DFT results

C5H8BrIN2OTe [P-1] by SevenNet-l3i5+D3(BJ) (machine-learned potential) (remark: without LO-TO splitting) => highest Γ-point phonon frequency 3287 cm-1
MgNa2H4 [I4/mmm] by PBEsol (remark: without LO-TO splitting) => highest Γ-point phonon frequency 1491 cm-1
Sr2SiPtO6 [I4/m] by SevenNet-l3i5+D3(BJ) (machine-learned potential) (remark: without LO-TO splitting) => highest Γ-point phonon frequency 765 cm-1
Ti4NO [I4_1md] by PET-OMat-S (machine-learned potential) (remark: without LO-TO splitting) => highest Γ-point phonon frequency 601 cm-1
LaIn5Sr4 [P4/mmm] by PBEsol (remark: without LO-TO splitting) => highest Γ-point phonon frequency 119 cm-1
Tl3AsS3 [R3m], -0.8% biaxial strain in the (0001) plane by PBEsol (remark: without LO-TO splitting) => highest Γ-point phonon frequency 343 cm-1; vs lab value: unstrained Tl3AsS3 (R3m): highest zone-centre phonon 357 cm⁻¹ (powder, 77 K, infrared absorption)
VLi3S3Te [R3m] by SevenNet-l3i5 (machine-learned potential) (remark: without LO-TO splitting) => highest Γ-point phonon frequency 494 cm-1
CuRu3Ta8 [P4/mmm] by MACE-MPA-0 (machine-learned potential) (remark: without LO-TO splitting) => highest Γ-point phonon frequency 180 cm-1
Al2MnCr [P4/mmm] by PBEsol (remark: without LO-TO splitting) => highest Γ-point phonon frequency 358 cm-1
ZrTa3C2 [C2/m] by PET-MAD-S 1.6 (machine-learned potential) (remark: without LO-TO splitting) => highest Γ-point phonon frequency 656 cm-1
MgBa2SeO6 [Fm-3m] by LDA (remark: without LO-TO splitting) => highest Γ-point phonon frequency 677 cm-1
SnScN2 [P4/mmm] by PET-OMAD-S (machine-learned potential) (remark: without LO-TO splitting) => highest Γ-point phonon frequency 416 cm-1
Fe3Ag5CoNi [Pm] by PET-OMat-S (machine-learned potential) (remark: without LO-TO splitting) => highest Γ-point phonon frequency 215 cm-1
NbZrSi [P-62m] by SevenNet-l3i5 (machine-learned potential) (remark: without LO-TO splitting) => highest Γ-point phonon frequency 372 cm-1
SnTiO3 [Amm2] by PBEsol (remark: without LO-TO splitting) => highest Γ-point phonon frequency 621 cm-1; vs lab value: SnTiO3 (R-3): highest zone-centre phonon 706 cm⁻¹ (powder, 300 K, Raman)
NiMo7 [P2/m] by MACE-MPA-0 (machine-learned potential) (remark: without LO-TO splitting) => highest Γ-point phonon frequency 227 cm-1
Pd6RhMn [Fmmm] by MACE-MPA-0 (machine-learned potential) (remark: without LO-TO splitting) => highest Γ-point phonon frequency 195 cm-1
HfFeSi [P4/nmm] by GAM (remark: doubtful: it relaxed to a cell whose proportions differ from the given one's by over 8%; without LO-TO splitting) => highest Γ-point phonon frequency 468 cm-1
Al4Ba [I4/mmm], +1.5% biaxial strain in the (001) plane by r2SCAN (remark: without LO-TO splitting) => highest Γ-point phonon frequency 323 cm-1
LiP3O8 [C2/m] by PBEsol (remark: without LO-TO splitting) => highest Γ-point phonon frequency 1278 cm-1
Sc6In2BN [P4/mmm] by PBEsol (remark: without LO-TO splitting) => highest Γ-point phonon frequency 529 cm-1
InGeS3 [P-31m] by PET-OMAD-S+D3(BJ) (machine-learned potential) (remark: without LO-TO splitting) => highest Γ-point phonon frequency 402 cm-1
TiSi4C5 [R3m] by MACE-MPA-0 (machine-learned potential) (remark: without LO-TO splitting) => highest Γ-point phonon frequency 814 cm-1
V5Nb [Cmmm] by PBEsol (remark: without LO-TO splitting) => highest Γ-point phonon frequency 274 cm-1